Calculated properties

[r2SCAN+U] TiV2O4 (C2/m): formation enthalpy = -2.6 eV per atom
[r²SCAN] YPt2Si(211) slab (Pnma): work function Φ = 4.1 eV
[GGA-PBEsol] LiNbO3-type MgSnO3: modulus of elasticity in shear = 90 GPa, Young's modulus E = 228 GPa
[spin-polarised G0W0@HSE06] AgSnF6 (P-1), start: HSE06: height of the lowest empty d state above the conduction band bottom from one-shot GW on top of HSE06 = 0.00 eV
[r²SCAN] BaPdIn3 (Cmcm): bulk modulus K = 52 GPa
[r2SCAN+rVV10] Mg2ZnP2(11-20) slab (P3m1): E_surf = 1.0 J/m2
[r2SCAN, at 300 K with vibrations] ScAlO3 perovskite (Pnma): r2SCAN volume at 300 K including vibrational effects = 9.40 Å³ per atom [measured: volume = 9.30 Å³/atom (diffraction)]
[r²SCAN] Ba2Cu6P5 (I4/mmm): formation enthalpy = -0.5 eV per atom
[AFQMC on cohesion (with the RPA's size correction)] Ca8As5Br (I-4): AFQMC cohesive energy = 3.64 eV per atom, ratio of the correlation contribution to the total cohesive energy = 38 %
[r2SCAN+rVV10] CuAuSn (I4/mmm): computed energy band gap = 0.0 eV
[r2SCAN+U] SmCrTeO6 (P-31c) (remark: 4f moments left out): magnetic moment = 0.0 Bohr magnetons per atom
[HSE] K2C3O3N3H (Cmcm): computed energy band gap = 5.9 eV [measured: optical gap = 4.94 eV (UV absorption cut-off edge)]
[r2SCAN+DMFT at 600 K with U = 8.1 eV, paramagnetic] Li2AgF4 (C2/c), u: 8.1, double counting: following, bands: r2scan, kelvin: 600: charge gap of the paramagnetic DMFT solution = 4.4 eV, largest long-lived local moment of the paramagnet along a single axis from dynamical mean-field theory = 0.88 μB, maximum root-mean-square z component of the instantaneous local moment in DMFT = 0.95 μB
[r2SCAN+rVV10] Au2Sb3(10-17) slab (R-3m) (remark: perhaps lowered by a distortion): E_surf = 0.7 J/m2
[r²SCAN] stillwellite-type CaBPO5: cell volume per atom = 11 Å³ per atom [measured: volume = 10.65 Å³/atom (diffraction)]
[r²SCAN] Ta4ZnB (P4/mcc): magnetic moment = 0.0 Bohr magnetons per atom
[HSE] thiospinel MgCr2S4: cell volume per atom = 19 Å³ per atom
[r²SCAN] Ba2MnTeO6 (Fm-3m): density = 6.62 g/cc, energy relative to competing phases = 36 meV atom⁻¹, cohesive energy (E_coh) = 4.98 eV per atom
[HSE] Ni6O7 (P-1): computed energy band gap = 1.9 eV
[r²SCAN] A15 Mo3Os (Pm-3n): formation enthalpy = 0.0 eV per atom
[r2SCAN+U+rVV10] rutile TiO2 (P42/mnm), (110) surface: ionization potential = 7.6 eV [measured: ionisation energy = 8.2 eV ((110) face)]
[r²SCAN] BiTiRuO6 (P312): max. atomic moment = 1.54 μB, Js = 0.00 T, magnetic energy difference ΔE = E_other − EFM (lowest-energy other order) = -32 meV per magnetic atom
[r²SCAN] MgBe2Te3 (Cc): magnetic moment = 0.0 Bohr magnetons per atom
[r2SCAN+U] pyroxmangite (MnSiO3) (P-1): cell volume per atom = 12 Å³ per atom [measured: volume = 11.60 Å³/atom (diffraction)]